Calculated properties

At the PET-MAD-S 1.6 (machine-learned potential) level, BeTiCTe [R3m] shows an enthalpy of formation of 0.2 eV/atom. In the lab, IrBr3 (C2/m) shows a formation enthalpy of -177.8 kJ/mol (298.15 K). According to PBE+D3(BJ), iridium(III) bromide [C2/m] has an enthalpy of formation of -0.5 eV/atom. At the DFT (LDA) level, a 2D sheet of 2H-WSSe [P6_3mc] (1 layer) shows an enthalpy of formation of -0.8 eV/atom. In experiments on GaSb (F-43m), the formation enthalpy is -41.9 kJ/mol. According to LAK, wurtzite gallium antimonide [P6_3mc] (remark: doubtful: it includes the strain energy of another functional's geometry) has an enthalpy of formation of -0.3 eV/atom. At the PBE+D3(BJ) level, a 2D sheet of antimony sulfide [Pnma] (1 layer) shows an enthalpy of formation of -0.2 eV/atom. According to r2SCAN+D3(BJ), Li2CdSiO4 [Pmn2_1] (remark: doubtful: it includes the strain energy of another functional's geometry) has an enthalpy of formation of -2.4 eV/atom. According to DFT (LDA), PtNiSi [F-43m] (remark: doubtful: it includes the strain energy of another functional's geometry) has an enthalpy of formation of -0.6 eV/atom. At the DFT-r2SCAN level, CoNi2B3 [C2/m] (remark: doubtful: it includes the strain energy of another functional's geometry) shows an enthalpy of formation of -0.3 eV/atom.